- corundum-type Ti2O3, +2% biaxial strain in the (0001) plane: WC (remark: doubtful) density of states within about 0.2 eV of the Fermi level 0.347 states/eV per atom
- tetragonal Al5Sb3As2 in I-4m2: revPBE hole mass (harmonic mean over directions) 0.184 m_e
- stishovite (SiO2) in P4_2/mnm: HSEsol computed smallest direct gap 7.439 eV [measured: optical gap = 8.75 eV (single crystal, 290 K, optical absorption threshold)]
- TaWRu2 in Pmmm: DFT (PBEsol) (remark: without LO-TO splitting) top optical phonon 217 cm⁻¹
- tetragonal LaMnZn2 in P4/mmm, -0.75% biaxial strain in the (001) plane: DFT (PBEsol) volume 18.2 Å³ per atom
- orthorhombic Na2PtO2 in Immm: HSE06 hybrid DFT (remark: doubtful: the k-points may have missed a band edge, or a crossing of bands) computed band gap 3.12 eV
- calcite-type InBO3 in R-3c, -1% biaxial strain in the (0001) plane: DFT (PBEsol) static permittivity 10.0
- trigonal NiPd in P-3m1: DFT (PBEsol) density of states within about 0.2 eV of the Fermi level 1.713 states/eV per atom, spin polarisation near the Fermi level -58.33 %, largest spin moment on one atom 0.802 μB
- tetragonal PbTiO3 in P4mm, +3.6% uniaxial strain along [001]: DFT (PBEsol) (remark: doubtful: it relaxed to a cell whose proportions differ from the given one's by over 8%) volume 13.0 Å³ per atom [measured: unstrained PbTiO3 (P4mm): volume = 12.68 Å³/atom (298 K, diffraction)]
- tetragonal TiS2 in I-42d, at 0.5 GPa: DFT (PBEsol) volume 23.4 Å³ per atom [measured: TiS2 (C2/m) at ambient pressure: volume = 39.12 Å³/atom (diffraction)]
- WMoSeS2Te, sheet, +1.6% uniaxial strain along a shortest lattice vector: DFT (PBEsol) lattice constant a 3.316 Å, lattice constant b 5.614 Å, mean distance to the nearest neighbour 2.467 Å, height between the outermost atoms 3.422 Å, shortest distance from S to its first shell of neighbours 2.390 Å, longest distance from S to its first shell of neighbours 2.423 Å
- orthorhombic Ti2NbCo9 in Cmmm, +2.4% uniaxial strain along [100]: r2SCAN meta-GGA volume 11.4 Å³ per atom
- trigonal Mg2Mn2Ta2O9 in P-3c1: PBE+U lattice constant a 5.277 Å, lattice constant c 14.48 Å
- Nb2W2Mo in C2/m: DFT-LDA shortest distance from Mo to its first shell of neighbours 2.718 Å, longest distance from Mo to its first shell of neighbours 2.753 Å
- double perovskite FeMn2ReO6: PBE+U energy of formation -1.90 eV per atom
- orthorhombic CoCu in Cmmm: DFT (PBEsol) density of states within about 0.2 eV of the Fermi level 0.948 states/eV per atom, spin polarisation near the Fermi level -65.93 %, largest spin moment on one atom 1.600 μB
- cubic PtS2 in Fd-3m: PET-OMat-S (machine-learned potential) (remark: without LO-TO splitting) top optical phonon 345 cm⁻¹ [measured: PtS2 (P-3m1): highest zone-centre phonon = 343 cm⁻¹ (film, Raman)]
- cubic TiCo2Be in Fm-3m: DFT-LDA mean Fermi velocity 3.286 10⁵ m/s
- trigonal SnSi4C5 in P3m1: r2SCAN meta-GGA (remark: doubtful: it includes the strain energy of another functional's geometry) energy of formation -0.02 eV per atom
- tetragonal Ca2NbSnO6 in P4/mmm: SevenNet-l3i5 (machine-learned potential) volume 13.5 Å³ per atom
- rhombohedral CsGeCl3 in R3m: DFT (PBE) (remark: doubtful) mean electronic relative permittivity 3.699, long-wavelength refractive index (mean over directions) 1.923
- tetragonal InAlN2 in I-42d: DFT (PBEsol) (remark: doubtful: it includes the strain energy of another functional's geometry) energy relative to the P3m1 structure -83.15 meV/atom
- Ag5CuSn2 in Pmm2: DFT (PBE) volume 18.7 Å³ per atom
- SnMoTe4 in P-6m2: RPBE (remark: doubtful: it includes the strain energy of another functional's geometry) energy of formation -0.03 eV per atom
- tetragonal Hf2PtNiGe2 in P-4m2: GW (G0W0 from PBE) computed smallest direct gap 1.106 eV
- LiCo2AlO4 in C2/m: rigid-ion Morse (force field) volume 8.6 Å³ per atom
- orthorhombic AgCu2Sn in Pmn2_1, +1% biaxial strain in the (001) plane, other dimensions held: PBE+rVV10L density of states within about 0.2 eV of the Fermi level 0.289 states/eV per atom
- monoclinic Li2Nb4O11 in C2/m, at 12 GPa: r2SCAN+D3(BJ) (remark: doubtful) hole mass (harmonic mean over directions) 3.544 m_e
- hexagonal Hf2S in P6_3/mmc, +1.5% biaxial strain in the (11-20) plane: DFT-LDA density of states within about 0.2 eV of the Fermi level 0.435 states/eV per atom, energy relative to the unstrained cell 7.115 meV/atom, mean in-plane stress, positive in tension 4.210 GPa
- orthorhombic GaTa in Cmmm: r2SCAN meta-GGA (remark: without LO-TO splitting) top optical phonon 235 cm⁻¹
- In2Ga3P5 in R3m: PET-OMAD-S (machine-learned potential) shear modulus (Hill average) 36.58 GPa, Young's modulus (Hill average) 93.72 GPa, elastic constant C11 125.3 GPa, elastic constant C12 46.21 GPa, elastic constant C13 39.00 GPa, elastic constant C33 143.0 GPa
- cubic NbN: DFT (PBE) volume 10.8 Å³ per atom [measured: volume = 10.50 Å³/atom (diffraction)]